Cd3S2Se (P-3m1) was studied in LDA, where its bulk modulus K equals 88 GPa. Within rigid-ion Morse (force field), cubic BaCaTi2O6 (Fm-3m, no. 225) is found to have a bulk modulus K of 168 GPa. fcc copper was studied in optB86b-vdW, where its bulk modulus K equals 149 GPa. As measured, Cu (Fm-3m) has a bulk modulus of 140 GPa (fcc). trigonal Li3LaPAs (P3m1, no. 156) was studied in SevenNet-0 (machine-learned potential), where its bulk modulus K equals 58 GPa. orthorhombic TaNb3Sb4 (Pmm2, no. 25) was studied in PBE, where its bulk modulus K equals 129 GPa. Within PET-OMat-S (machine-learned potential), hexagonal Nb2MnCo3 (P63/mmc, no. 194) is found to have a bulk modulus K of 196 GPa. Within PET-OMat-S (machine-learned potential), orthorhombic Hf3VO8 (Cmmm, no. 65) is found to have a bulk modulus K of 256 GPa. trigonal Ti2NbCN2 (P3m1, no. 156) was studied in MACE-MPA-0 (machine-learned potential), where its bulk modulus K equals 279 GPa. wurtzite gallium arsenide (P63mc, no. 186) was studied in LDA, where its bulk modulus K equals 76 GPa. Experiment gives GaAs (cubic, F-43m) a bulk modulus of 75 GPa. Within PBE, Mg3Sn (Pm-3m) is found to have a bulk modulus K of 43 GPa. Within PET-OMAD-S (machine-learned potential), monoclinic ScGa3Al2N6 (Cm, no. 8) is found to have a bulk modulus K of 176 GPa. Within SevenNet-0 (machine-learned potential), trigonal ScYN2 (P3m1, no. 156) is found to have a bulk modulus K of 125 GPa. Within PET-MAD-S 1.6 (machine-learned potential), wurtzite cadmium selenide is found to have a bulk modulus K of 48 GPa. Measurements on CdSe (P63mc) find a bulk modulus of 53 GPa (wurtzite). Within optB88-vdW, Janus SnSSe (P3m1) is found to have a bulk modulus K of 34 GPa. rhombohedral copper antimony disulfide (R-3m, no. 166) was studied in PET-OMAD-S (machine-learned potential), where its bulk modulus K equals 86 GPa. In the lab, CuSbS2 (Pnma) shows a bulk modulus of 49 GPa (single crystal, synchrotron single-crystal XRD in neon). Within PBE+D3(BJ), trigonal WSSe (P-3m1, no. 164) is found to have a bulk modulus K of 59 GPa. Within PBE, InGaAlP3 (Imm2) (on the lattice of InGaAlAs3) is found to have a bulk modulus K of 39 GPa. Within SevenNet-l3i5 (machine-learned potential), MgTiO3 (Pm-3m) is found to have a bulk modulus K of 185 GPa. In the lab, MgTiO3 (R-3) shows a bulk modulus of 161 GPa (single crystal, high-pressure single-crystal X-ray diffraction). rhombohedral InGa4Al3Sb8 (R3m, no. 160) was studied in PET-MAD-S 1.6 (machine-learned potential), where its bulk modulus K equals 48 GPa. Within MACE-MPA-0 (machine-learned potential), trigonal Ga6Sb5As (P3m1, no. 156) is found to have a bulk modulus K of 49 GPa. Within r²SCAN, cubic cobalt (Fm-3m, no. 225) is found to have a bulk modulus K of 214 GPa. Experiment gives Co (Fm-3m) a bulk modulus of 187 GPa (fcc). Within PBEsol, tetragonal SrAg2As2 (P4/nmm, no. 129) is found to have a bulk modulus K of 74 GPa. Within PBEsol, InAlN2 (R-3m) is found to have a bulk modulus K of 215 GPa. cubic Na3LiBr4 (P-43m, no. 215) was studied in PBE, where its bulk modulus K equals 15 GPa. monoclinic GeSiS2Se2 (C2, no. 5) was studied in LDA, where its bulk modulus K equals 26 GPa. Within PBEsol, orthorhombic SiGe (Pmm2, no. 25) is found to have a bulk modulus K of 82 GPa. tetragonal SiZrCN (P4/mmm, no. 123) was studied in PBEsol, where its bulk modulus K equals 219 GPa. Within MACE-MPA-0 (machine-learned potential), NbWCo6 (P-6m2) is found to have a bulk modulus K of 249 GPa. LaAs (P63/mmc) (started as NiAs type) was studied in PBEsol, where its bulk modulus K equals 66 GPa. In experiments on LaAs (Fm-3m), the bulk modulus is 92 GPa. rhombohedral FeBi2SnO6 (R3, no. 146) was studied in SevenNet-0 (machine-learned potential), where its bulk modulus K equals 83 GPa. Within r2SCAN+rVV10, YN (P63/mmc) (started as P63/mmc) is found to have a bulk modulus K of 140 GPa. Within PBE, B2 CoTi (Pm-3m) is found to have a bulk modulus K of 166 GPa. Measurements on it find a bulk modulus of 154 GPa.